Simulation summary

## 3R-niobium diselenide in R3m, sheet, number of layers: 4
DFT (LDA) results
work function Φ: 5.96 eV
measured: NbSe2 (P63/mmc): work function = 5.9 eV

## orthorhombic iron monoboride(001) slab in Pnma, d_slab = 4.0 Å
DFT-PBE results
work function Φ: 4.78 eV
measured: FeB (Pnma): work function = 3.6 eV

## PtSeTe in Cm, (010) surface, 7.8 Å film
DFT-r2SCAN results
work function Φ: 4.98 eV

## Hf3S4Se2, neutral sulfur vacancy (V(S)) (site 2 of 2) in a sheet, 27-atom supercell
DFT-PBE results
remark: doubtful: the k-mesh, or the interpolation on it, may be too coarse
work function Φ: 4.86 eV